r²SCAN+D4 gives α-TeO2 a volume of 14.7 Å³/atom. In the lab, it shows a volume of 14.70 Å³/atom (diffraction).

r²SCAN+U predicts that Cu4 O5 (C2/c, No. 15) has a volume of 10.2 Å³/atom.

r²SCAN+rVV10 predicts that Bi1 O5 Ru2 (Pnma, No. 62) has a volume of 11.5 Å³/atom.

r²SCAN+rVV10 predicts that In3 Sc1 Se6 (Pmm2, No. 25) has a volume of 26.7 Å³/atom.